Calculations on ordered Ge0.25Si0.75 in P3m1, trigonal (biaxially strained by -1.5% in the (0001) plane) with CHGNet 0.3.0 (machine-learned potential) (remark: without LO-TO splitting) yield a top optical phonon of 401 cm-1. Experiment gives Ge0.25Si0.75 (diamond-type random alloy, Fd-3m) a highest zone-centre phonon of 502 cm⁻¹ (film, 300 K, Raman scattering).